DFT results

| crystal | space group | system | theory | remark | average volume per atom [A^3/atom] | experimental value |
|---|---|---|---|---|---|---|
| Be<sub>2</sub>Se<sub>3</sub>TeZn<sub>2</sub> | No. 5 | - | DFT-PBEsol | - | 20.7 | - |
| BaSr3Mg2As4 | Cm | - | DFT-PBEsol | - | 29.0 | - |
| Cu | R-3m | - | DFT (LDA) | - | 11.0 | Cu (Fm-3m): volume = 11.81 Å³/atom (diffraction) |
| OSc<sub>6</sub> | No. 162 | ε_[0001] = -3%, uniaxial | r²SCAN+D3(BJ)-ATM | - | 20.3 | - |
| LiNbO3-type O<sub>3</sub>PbZn | - | - | r²SCAN50 | - | 11.6 | - |
| Nb<sub>2</sub>Pd | No. 129 | - | MS-B86bl | - | 16.9 | - |
| HfNb | No. 227 | - | PET-OMat-S (machine-learned potential) | - | 20.1 | - |
| Mo<sub>2</sub>V<sub>2</sub>W | No. 166 | - | DFT-r2SCAN | - | 14.7 | - |
| AlC<sub>2</sub>InV<sub>4</sub> | No. 187 | - | DFT-PBEsol | - | 12.3 | - |
| Mg2LaAgF8 | I4/mmm | - | PET-MAD-S 1.6 (machine-learned potential) | - | 12.6 | - |
| Gd2Co2SiGe5 | Amm2 | - | DFT-PBEsol | - | 16.9 | - |
| AlGa<sub>2</sub>N<sub>5</sub>Sc<sub>2</sub> | No. 160 | - | DFT-HSE06 | - | 9.9 | - |
| CuHfIr | No. 63 | (010)-plane biaxial strain: -0.75% | r²SCAN+rVV10 | - | 15.8 | - |
| Swarts reagent | No. 40 | under 1.5 GPa pressure | PET-OMAD-S+D3(BJ) (machine-learned potential) | - | 14.2 | SbF3 (Ama2) at ambient pressure: volume = 16.76 Å³/atom (diffraction) |
| magnesium telluride | No. 225 | - | DFT-PBEsol | - | 25.8 | MgTe (P63mc): volume = 32.42 Å³/atom (diffraction) |
| CuNb<sub>2</sub>OS<sub>5</sub> | No. 1 | - | DFT-HSE06 | - | 21.6 | - |
| AlB<sub>4</sub>Mg | No. 191 | 2/2 superlattice | DFT (LDA) | - | 8.7 | - |
| In<sub>2</sub>Pt<sub>2</sub>Sr | No. 139 | - | r²SCAN+rVV10 | - | 22.8 | - |
| HgIn4P4S | R3m | - | optB88-vdW | - | 26.8 | - |
| Hg<sub>4</sub>S<sub>4</sub>SeZn | No. 160 | - | Stillinger-Weber (force field) | - | 24.7 | - |
| PdTa | No. 129 | ε_[100] = -1.6%, uniaxial | DFT-HSE06 | - | 16.3 | - |
| Ag<sub>3</sub>AsK<sub>3</sub>P | No. 160 | - | PET-MAD-S 1.6 (machine-learned potential) | - | 27.1 | - |
| F<sub>6</sub>LiRbZn | No. 149 | ε_[0001] = +0.75%, uniaxial | DFT-r2SCAN | - | 15.5 | - |
| CoIrNb | No. 194 | under 12 GPa pressure | TM | - | 13.2 | - |
| BrF<sub>3</sub>PdRb<sub>2</sub> | No. 38 | - | DFT-PBEsol | - | 22.4 | - |
| Br<sub>2</sub>CsIn | No. 15 | - | PET-OMat-S (machine-learned potential) | doubtful: it relaxed to a cell whose proportions differ from the given one's by over 8% | 46.1 | - |
| SiGe | P-6m2 | - | GFN1-xTB (tight binding) | - | 23.2 | - |
| BaCuS<sub>3</sub>Y | No. 63 | - | r²SCAN+D3(BJ) | - | 22.7 | - |
| AuAlS2 | R-3m | - | SG4 | - | 18.9 | - |
| MgS<sub>3</sub>Te<sub>2</sub>Zn<sub>4</sub> | No. 119 | - | PET-OMat-S (machine-learned potential) | - | 24.4 | - |
| IK<sub>2</sub>O<sub>6</sub>Y | No. 225 | (001)-plane biaxial strain: +1% | rVV10 | - | 14.6 | - |
| AlCaGe<sub>2</sub>In | No. 156 | - | MACE-MPA-0 (machine-learned potential) | - | 23.8 | - |